Computed values

Formula & Space group & System & Theory & Remark & Result & lab value \\
\hline
IrGe (010) & Pnma & 5.3 Å film & WC & - & work function 4.95 eV & - \\
D022 titanium trialuminide & - & - & LDA & - & DOS near EF (about ±0.4 eV) 0.433 states/eV per atom & - \\
CoFe & - & (010) film, about 10 Å thick ({110} on the underlying cubic axes) & PBEsol & - & magnetization M 2.20 μB/atom & - \\
cuprostibite (dicopper antimonide) & - & Bi at the Sb position (Bi_Sb), 1 in 8 & PBEsol & - & substitutional energy 0.37 eV & - \\
ordered Hf0.75Zr0.25O2 & P1 & neutral vacant O site (Va_O) (site 1 of 8), 36-atom cell, from the pure elements & PBEsol & - & formation enthalpy 6.57 eV & - \\
ordered ZnSe0.5Te0.5 & P3m1 & - & LDA & - & wavenumber of the lowest-lying optical phonon at the Brillouin zone centre (negative if imaginary) 42.30 cm^-1 & - \\
ilmenite nickel titanium trioxide & - & - & PBE & - & volume 10.2 Å^3/atom & volume 10.11 Å³/atom (diffraction) \\
low cristobalite (silicon(IV) oxide) & - & (100)-oriented surface, 10.1 Å film & PBEsol & - & γ_surf 2.04 J m⁻² & SiO2 (phase not stated): mean surface energy 0.3 J/m² \\
Fe3NiB2 & Fmm2 & - & PBEsol & - & volume 8.7 Å^3/atom & - \\
wurtzite AlSb & P63mc & (10-10) surface, 11.3 Å film & SCAN & - & valence band maximum below the vacuum level 5.04 eV & AlSb (phase not stated): ionisation energy 5.22 eV (photothreshold) \\
MoNi & - & (001) film, about 11 Å thick ({001} on the underlying tetragonal axes), with W for the outermost Mo & PBE & - & magnetization M 0.17 μB/atom & - \\
CaPd3O4 & Pm-3n & neutral vacant O site (Va_O), 32-atom cell, from the pure elements & RPBE & doubtful: it includes the strain energy of another functional's geometry & formation enthalpy 2.41 eV & - \\